Q: What does PET-OMAD-S (machine-learned potential) give for TaNb<sub>2</sub>WB<sub>4</sub> [R3m]?
A: The cell volume per atom is 11.7 Å3/atom.

Task: estimate the r²SCAN result for TaMo<sub>2</sub>W<sub>4</sub>Al [P4/mmm].
Answer: cell volume per atom 16.0 Å3/atom

Task: estimate the PET-OMAD-S (machine-learned potential) result for InGa<sub>3</sub>P<sub>4</sub> [R3m].
Answer: cell volume per atom 21.4 Å3/atom

Q: What does MACE-MPA-0 (machine-learned potential) give for Bi<sub>2</sub>FeAlO<sub>6</sub> [R3] (+3% isotropic strain within the (0001) plane) (remark: not the ground state)?
A: The cell volume per atom is 13.0 Å3/atom.

Q: What does PBE give for zincblende CuCl [F-43m] (+1.5% isotropic strain within the (110) plane)?
A: The cell volume per atom is 20.2 Å3/atom.
In experiments on unstrained CuCl (F-43m), the volume is 19.90 Å³/atom (diffraction).

Q: What does PET-MAD-S 1.6 (machine-learned potential) give for cubic InP [F-43m]?
A: The cell volume per atom is 25.7 Å3/atom.
In the lab, InP (F-43m) shows a volume of 25.41 Å³/atom (diffraction).

Q: What does PET-OMat-S (machine-learned potential) give for PtNiGeSi [Pm] (-1.5% isotropic strain within the (001) plane)?
A: The cell volume per atom is 14.3 Å3/atom.

Task: estimate the PBEsol result for K<sub>2</sub>TaNbO<sub>6</sub> [Pm] (-2.25% isotropic strain within the (001) plane).
Answer: cell volume per atom 12.5 Å3/atom